Task: estimate the AM05 result for La6IrO12 (R-3) (+2.4% strain along [0001], no Poisson relaxation).
Answer: largest on-site spin moment 1.526 μ_B

Experimentally, GaTe0.5Se0.5 (alloy, monoclinic, C2/m) has a band gap of 1.8 eV (nanostructure, photoluminescence).
Q: What does DD-r2SCANH+SOC give for ordered GaTe0.5Se0.5 (P-6m2)?
A: The calculated lowest direct band-gap energy E_dir is 1.146 eV.

Q: What does LDA give for RbZnAs (P-6m2)?
A: The calculated band gap Eg is 0.27 eV.

Task: estimate the r²SCAN result for Ta3W2 (I4/mmm) (cell parameters taken from Ta3Nb2).
Answer: c-axis resistivity–mean free path product 10.63 10⁻¹⁶ Ω m²

Q: What does SevenNet-l3i5 (machine-learned potential) give for RbKTl2Cu4Te4 (C2/m)?
A: The Hill shear modulus is 12.50 GPa, the polycrystalline Young's modulus (Hill) is 32.69 GPa, the polycrystalline Poisson's ratio ν (Hill average) is 0.308, the polycrystalline longitudinal sound velocity is 2.724 km/s, the vt (polycrystal) is 1.436 km/s and the Debye temperature from elastic constants is 154.4 K.

Q: What does GGA-PBEsol give for Ag4In3SnSb4 (Pm)?
A: The mean atomic volume is 22.9 Å³ per atom.

Task: estimate the PET-OMAD-S (machine-learned potential) result for InGa2Bi3 (I-4m2) (remark: without LO-TO splitting).
Answer: top zone-centre optical mode 174 1/cm

Experimentally, WSi2 (I4/mmm) has a volume of 13.48 Å³/atom (diffraction).
Q: What does vdW-DF3-opt1 give for WSi2 (Fddd)?
A: The mean atomic volume is 13.5 Å³ per atom.

Task: estimate the GGA-PBEsol result for Au3CuAg2 (C2/m).
Answer: wavenumber of the lowest-lying optical phonon at the Brillouin zone centre (negative if imaginary) 66.65 1/cm

Task: estimate the DD-r2SCANH result for Sr2GeO4 (P21/m).
Answer: calculated lowest direct band-gap energy E_dir 7.174 eV

Q: What does HSE give for FeMn2Pt2Ni4 (Immm) (remark: not the ground state; doubtful: it relaxed to a cell whose proportions differ from the given one's by over 8%)?
A: The formation energy from the elements is -0.40 eV per atom.

Task: estimate the rMS-RPBEl result for AgSn2Te3 (Immm).
Answer: formation energy from the elements -0.19 eV per atom

Q: What does GGA-PBEsol give for Ga3AlPSb3 (R3m)?
A: The density of states within about 0.2 eV of the Fermi energy is 0.044 states/eV per atom, the Hill shear modulus is 31.65 GPa, the polycrystalline Young's modulus (Hill) is 80.09 GPa, the C11 is 101.6 GPa, the C12 is 36.59 GPa and the C13 is 30.05 GPa.

Q: What does TM give for AgInSe2 (R-3m) ((11-20) biaxial strain, ε = +0.75%)?
A: The density of states within about 0.2 eV of the Fermi energy is 0.256 states/eV per atom and the Fermi velocity averaged over the Fermi surface is 3.549 10⁵ m/s.

Task: estimate the r²SCAN result for Fe5Ir (Cmmm).
Answer: calculated band gap Eg 0.00 eV

Q: What does GGA-PBEsol give for AgCdBi (C2/m) (on the lattice of AgZnBi)?
A: The density of states within about 0.2 eV of the Fermi energy is 0.221 states/eV per atom.

Task: estimate the LDA result for TiTaCu2 (Fm-3m).
Answer: mean atomic volume 13.9 Å³ per atom

Task: estimate the TPSSh result for RbKCa2P2 (P4mm).
Answer: calculated band gap Eg 2.21 eV

Q: What does HSE give for ZrCo2As2 (I4/mmm)?
A: The mean atomic volume is 14.4 Å³ per atom.

Q: What does r²SCAN give for Sr2MgLi (P4mm)?
A: The formation energy from the elements is 0.00 eV per atom.

Q: What does r²SCAN give for Heusler ZrNi2In (Fm-3m) (remark: without LO-TO splitting)?
A: The top zone-centre optical mode is 202 1/cm.

Task: estimate the PET-OMAD-S (machine-learned potential) result for TiHf2B6 (P6/mmm).
Answer: Hill shear modulus 218.1 GPa, polycrystalline Young's modulus (Hill) 497.7 GPa, C11 572.1 GPa, C12 50.09 GPa, C13 122.4 GPa and C33 366.9 GPa

Q: What does r²SCAN give for NiW3B4 (Cm) (strained +1.8% in shear between [100] and [010])?
A: The density of states within about 0.2 eV of the Fermi energy is 0.338 states/eV per atom, the E_strain is 1.931 meV/atom and the shearing stress (τ) is 3.429 GPa.

Q: What does vdW-DF-cx give for SnGe3Se2Te2 (R3m)?
A: The calculated lowest direct band-gap energy E_dir is 0.552 eV.

Q: What does vdW-DF2 give for Sr2TiNbO6 (I4/m) (+3% strain along [110], no Poisson relaxation)?
A: The density of states within about 0.2 eV of the Fermi energy is 0.237 states/eV per atom.

Q: What does GGA-PBEsol give for TiWCu (P4/nmm)?
A: The electron-phonon resistivity at 300 K is 13.1 μΩ cm.

Experimentally, S (orthorhombic (rhombic), Fddd) has a highest zone-centre phonon of 477 cm⁻¹ (100 K, Raman-active Ag internal mode, Raman scattering).
Task: estimate the LDA result for S (Cmme) (remark: doubtful: it relaxed to a cell whose proportions differ from the given one's by over 8%; without LO-TO splitting).
Answer: top zone-centre optical mode 726 1/cm

As measured, unstrained SrBi2O6 (P-31m) has a volume of 15.77 Å³/atom (diffraction).
Task: estimate the r²SCAN result for SrBi2O6 (P-31m) ((10-10) biaxial strain, ε = +3%).
Answer: mean atomic volume 16.6 Å³ per atom

Q: What does PET-MAD-S 1.6 (machine-learned potential) give for SrAl2C2 (P-3m1)?
A: The formation energy from the elements is -0.26 eV per atom.

Q: What does PET-OMAD-S (machine-learned potential) give for BeZnCd4Se6 (Cm) (remark: without LO-TO splitting)?
A: The top zone-centre optical mode is 452 1/cm.

Q: What does r²SCAN give for Co3RhFe2Ga2 (Fmmm)?
A: The net spin moment is 1.26 μB per atom.

Q: What does GGA-PBEsol give for WNi3 (I4/mmm) (at 5 GPa)?
A: The mean atomic volume is 11.3 Å³ per atom.